Calculated properties

compound; case; lab value; functional; cell volume per atom [Å³ per atom]
hexagonal cadmium(II) telluride; (0001) biaxial strain, ε = +3%; unstrained CdTe (F-43m): volume = 34.01 Å³/atom (diffraction); PET-OMat-S (machine-learned potential); 37.8